Calculated properties

r²SCAN+rVV10 run on cinnabar-type mercury(II) selenide finished: volume = 26.1 Å3/atom [lab value: HgSe (F-43m): volume = 28.07 Å³/atom (diffraction)]